Calculated properties

formula  space group  system  experimental value  theory  remark  result
intermetallic Ta₂CoAl₃  R3̄m  7.5 GPa  -  DFT (LDA)  -  average volume per atom 13.6 Å3/atom
Na2TlPS4  I-42m  -  -  MACE-MPA-0 (machine-learned potential)  -  E_form -0.73 eV atom⁻¹
TaTi₃Sb₂P₂  P3m1  -  -  DFT-PBEsol  -  E_form -0.87 eV atom⁻¹
intermetallic ScCo  Pm3̄m  -  volume 15.55 Å³/atom (diffraction)  DFT (LDA)  -  average volume per atom 14.0 Å3/atom
strontium tin fluoride SrSnF₆  P312  -  -  HSE06+BSE  -  binding energy E_bind of the lowest momentum-direct exciton 2.935 eV; EX (lowest bright state) 5.524 eV; RI at 589 nm (incl. excitons) 1.493
Mg2ScPd2  C2/m  -0.8% uniaxial strain along [001]  -  DFT-r2SCAN  -  computed energy gap 0.00 eV
magnesium mercury oxide Mg₆HgO₇  R3̄m  -  -  DFT-PBEsol  doubtful: the cell is unstable against strain in DFT  elastic modulus C11 289.7 GPa; elastic modulus C12 88.38 GPa; elastic modulus C13 79.46 GPa; elastic modulus C33 325.9 GPa; elastic modulus C44 -2259 GPa
potassium lithium aluminum hydride K₂LiAlH₆  Fm3̄m  biaxial ε∥ = +0.8%, (001) plane  -  r2SCAN+D3(BJ)-ATM  -  computed direct gap Eg,dir 3.585 eV